DFT results

We ran DFT (PBEsol) on O4 Ru1 V1 (No. 14) ((001) plane strained biaxially by +1%) and found that its volume is 9.2 Å³/atom. We ran r2SCAN meta-GGA on TlSe-type InGaSe2 ((110) plane strained biaxially by +1.5%) (remark: doubtful: the gap is so narrow that the bands may be crossed or inverted) and found that its calculated bandgap energy is 0.11 eV. We ran DFT (PBE) on Si7 Sn1 (No. 25) and found that its volume is 22.1 Å³/atom. When Bi1 Cu4 In1 (No. 187) (P = 4 GPa) is calculated with r2SCAN meta-GGA, the length of lattice vector a is 4.472 Å, the c-axis length is 5.530 Å, the ρ_calc is 10.02 g/cm^3, the mean NN distance is 2.540 Å, the minimum first-shell distance around In is 2.582 Å and the longest center-to-vertex distance in the In coordination polyhedron is 2.859 Å. We ran HSE06@PBE on Ir1 Li2 O3 (No. 12) (uniaxial strain ∥ [001]: +3%, transverse dimensions constant) (remark: doubtful: the step to a band edge, which was taken from another method's bands, may not hold here) and found that its calculated bandgap energy is 1.68 eV. When Ge1 S8 Sn3 (No. 10) is calculated with PBE+D3, the volume is 22.5 Å³/atom. When Hf1 S2 Se2 Sn1 (No. 10) is calculated with rev-vdW-DF2, the lowest optical phonon frequency at Γ (imaginary shown as negative) is 36.81 1/cm. When Ag2 Al2 S3 Se1 (No. 5) ((001) plane strained biaxially by -1.5%) is calculated with HSE06@PBE, the calculated bandgap energy is 2.92 eV. When cubic CsPbF3 (under uniaxial strain of +0.5% in the [001] direction) is calculated with CHGNet 0.3.0+D3(BJ) (machine-learned potential), the strain energy is 0.139 meV/atom and the uniaxial stress (tension positive) is 0.352 GPa. We ran Stillinger-Weber (force field) on Cd5 S2 Se1 Te2 (No. 160) and found that its volume is 28.8 Å³/atom. We ran PET-OMat-S (machine-learned potential) on Ge1 Si2 Sn1 (No. 156) (under uniaxial strain of -1.5% in the [11-20] direction) and found that its strain energy is 1.806 meV/atom and its uniaxial stress (tension positive) is -1.528 GPa. We ran DFT-LDA on Li2NaSb (Fm-3m) (on the lattice of Li2NaBi) and found that its lowest optical phonon frequency at Γ (imaginary shown as negative) is 126.5 1/cm. We ran HSE06 hybrid DFT on C1 Cl1 La1 N2 (No. 11) ((001) plane strained biaxially by +4.5%) and found that its calculated lowest direct band-gap energy E_dir is 4.959 eV. When Ag2 Al3 Co2 In3 (No. 6) is calculated with vdW-DF-C09, the volume is 17.7 Å³/atom. We ran DFT (PBE) on Au1 In1 Pd1 Sn1 (No. 156) and found that its density of states within about 0.2 eV of the Fermi energy is 0.523 states/eV per atom and its mean Fermi velocity ⟨v_F⟩ is 7.657 10⁵ m/s. When TaNi3Cu3Ga (Pmmm) is calculated with DFT (PBEsol), the length of lattice vector a is 3.678 Å, the b-axis lattice constant is 3.851 Å, the c-axis length is 6.779 Å, the ρ_calc is 10.68 g/cm^3, the mean NN distance is 2.487 Å and the minimum first-shell distance around Ta is 2.522 Å. When LiIn3 (Pm-3m) is calculated with r2SCAN meta-GGA (remark: doubtful), the density of states within about 0.2 eV of the Fermi energy is 0.413 states/eV per atom and the mean Fermi velocity ⟨v_F⟩ is 11.41 10⁵ m/s. When Ba2 Bi1 O6 Ta1 (No. 225) is calculated with PW91, the volume is 16.4 Å³/atom. We ran DFT (PBE) on Al5 Cu1 Mo1 W1 (No. 123) ((110) plane strained biaxially by +3%) and found that its strain energy is 28.77 meV/atom and its average in-plane normal stress (+ tensile, − compressive) is 9.819 GPa. We ran DFT-LDA on Mg1 O2 Zn1 (No. 8) and found that its volume is 11.6 Å³/atom. We ran DFT (PBEsol) on Ga1 In1 O3 (No. 161) (remark: without LO-TO splitting) and found that its ω_max(Γ) is 632 1/cm. We ran rSCAN on wurtzite SiC ((0001) plane strained biaxially by -1.5%) and found that its strain energy is 9.613 meV/atom and its average in-plane normal stress (+ tensile, − compressive) is -10.13 GPa. When Al2 As1 Sb1 (No. 25) is calculated with SevenNet-0+D3(BJ) (machine-learned potential), the lowest optical phonon frequency at Γ (imaginary shown as negative) is 41.63 1/cm. When As4 Sn3 (No. 176) is calculated with HSE06+D3(BJ), the calculated bandgap energy is 0.00 eV. We ran GFN1-xTB (tight binding) on Ge1 Si1 (No. 164) ((11-20) plane strained biaxially by +2.4%) (remark: without LO-TO splitting) and found that its ω_max(Γ) is 419 1/cm. In experiments on Si0.5Ge0.5 (diamond-type random alloy, Fd-3m), the highest zone-centre phonon is 490 cm⁻¹ (film, 300 K, Raman scattering). We ran MACE-MPA-0+D3(BJ) (machine-learned potential) on Na4 O3 Sn1 (No. 9) ((100) plane strained biaxially by -2.4%) and found that its volume is 15.9 Å³/atom. When Al2 As3 Ga2 Sb1 (No. 160) is calculated with PET-MAD-S 1.6 (machine-learned potential), the C44 is 34.15 GPa. We ran DFT (PBE) on Co9 Nb2 Zr1 (No. 139) and found that its largest local spin magnetic moment μ_spin is 1.070 Bohr magnetons. We ran DFT-LDA on Al1 As4 Ga2 In1 (No. 8) and found that its calculated lowest direct band-gap energy E_dir is 0.411 eV. When trirutile Li2CrF6 is calculated with PBE+U, the volume is 10.9 Å³/atom. Experiment gives Li2CrF6 (P21/c) a volume of 10.38 Å³/atom (diffraction). When CsKOs4O12 (I-4m2) is calculated with DFT (PBEsol), the volume is 14.3 Å³/atom. When Hf1 O4 Ti1 (No. 26) ((100) plane strained biaxially by -0.75%) is calculated with HSE06 hybrid DFT, the calculated bandgap energy is 4.34 eV. Measurements on Hf1 O4 Ti1 (orthorhombic, Pbcn) find an optical gap of 3.42 eV (film, as deposited, indirect allowed transition, XPS Hf:Ti 0.48:0.52, optical absorption).